Task: estimate the PET-MAD-S 1.6 (machine-learned potential) result for B2 RuAl (-1.2% uniaxial strain parallel to [110]).
Answer: volume 13.2 Å³ per atom
Experimentally, unstrained RuAl (Pm-3m) has a volume of 13.39 Å³/atom (diffraction).

Task: estimate the DFT (PBE) result for orthorhombic BaTiO$_3$.
Answer: volume 13.7 Å³ per atom
In the lab, it shows a volume of 12.87 Å³/atom (diffraction).